1. In2AlSbAs2 in Imm2: PET-MAD-S 1.6 (machine-learned potential) bulk modulus 54 GPa
2. Cs2NaFeF6 (cesium sodium iron fluoride) in Fm-3m: DFT (LDA) bulk modulus 54 GPa
3. intermetallic ZnMn in Pm-3m: DFT-PBEsol bulk modulus 135 GPa
4. CaAs2O6 in P-31m: DFT-PBE bulk modulus 116 GPa
5. AgVS3 (silver vanadium sulfide) in R3c: DFT-PBEsol bulk modulus 76 GPa
6. NaCl-type tin monoselenide: RPBE bulk modulus 44 GPa; vs experimental value: SnSe (alpha-SnSe, GeS type, orthorhombic Pnma): bulk modulus 31.1 GPa (synchrotron powder XRD in DAC)
7. LuPd3 in Pm-3m: DFT-PBEsol bulk modulus 157 GPa
8. CdZnSe2 in P3m1: DFT-PBEsol bulk modulus 56 GPa